DFT results

Task: estimate the DFT-LDA result for AlCoMnNb (space group F-43m) (biaxially strained by -0.5% in the (001) plane) (remark: without LO-TO splitting).
Answer: highest Γ-point phonon frequency 350 cm^-1

Task: estimate the DFT-LDA result for 3R-MoS2 (space group R3m) (biaxially strained by +1.5% in the (0001) plane) (remark: without LO-TO splitting).
Answer: highest Γ-point phonon frequency 463 cm^-1
In the lab, unstrained MoS2 (P63/mmc) shows a highest zone-centre phonon of 470 cm⁻¹ (300 K, infrared reflectivity).

Q: What does PET-OMAD-S (machine-learned potential) give for Be3CdSSe3 (space group R3m) (remark: without LO-TO splitting)?
A: The highest Γ-point phonon frequency is 531 cm^-1.

Q: What does r²SCAN give for cubic perovskite MoBaO3 (space group Pm-3m) (under 10 GPa) (remark: without LO-TO splitting)?
A: The highest Γ-point phonon frequency is 605 cm^-1.

Task: estimate the GGA-PBEsol result for hcp Fe (remark: without LO-TO splitting).
Answer: highest Γ-point phonon frequency 341 cm^-1

Q: What does MACE-MPA-0 (machine-learned potential) give for AlScCu2O4 (space group C2/m) (remark: without LO-TO splitting)?
A: The highest Γ-point phonon frequency is 698 cm^-1.

Task: estimate the DFT-LDA result for Ga2InSb3 (space group I-4m2) (remark: without LO-TO splitting).
Answer: highest Γ-point phonon frequency 215 cm^-1

Task: estimate the GGA-PBE result for CsSnClI2 (space group Pmmm) (remark: without LO-TO splitting).
Answer: highest Γ-point phonon frequency 111 cm^-1

Task: estimate the MACE-MPA-0 (machine-learned potential) result for hexagonal La2O3 (space group P-3m1) (remark: without LO-TO splitting).
Answer: highest Γ-point phonon frequency 408 cm^-1
In experiments on La2O3 (P-3m1), the highest zone-centre phonon is 408 cm⁻¹ (single crystal, Raman spectroscopy).

Task: estimate the CHGNet 0.3.0 (machine-learned potential) result for V3HfO8 (space group C2/m) (remark: without LO-TO splitting).
Answer: highest Γ-point phonon frequency 668 cm^-1

Q: What does MACE-MPA-0 (machine-learned potential) give for Ga2InYO6 (space group R3) (remark: without LO-TO splitting)?
A: The highest Γ-point phonon frequency is 604 cm^-1.

Task: estimate the GGA-PBEsol result for wurtzite GeC (under 4.5 GPa) (remark: without LO-TO splitting).
Answer: highest Γ-point phonon frequency 776 cm^-1

Task: estimate the GGA-PBEsol result for cubic Cs3Sb (space group Fm-3m) (uniaxial strain ε = -2.4% along [110]) (remark: without LO-TO splitting).
Answer: highest Γ-point phonon frequency 76 cm^-1

Task: estimate the PET-OMAD-S (machine-learned potential) result for Au3SbBi2 (space group P3m1) (remark: without LO-TO splitting).
Answer: highest Γ-point phonon frequency 181 cm^-1

Q: What does PBEsol+D3(BJ) give for ringwoodite (Mg2SiO4) (remark: without LO-TO splitting)?
A: The highest Γ-point phonon frequency is 825 cm^-1.
Experiment gives it a highest zone-centre phonon of 837 cm⁻¹ (spinel, powder, micro-Raman).

Q: What does rVV10 give for HfSSe (space group P3m1) (uniaxial strain ε = +2% along [11-20]) (remark: without LO-TO splitting)?
A: The highest Γ-point phonon frequency is 286 cm^-1.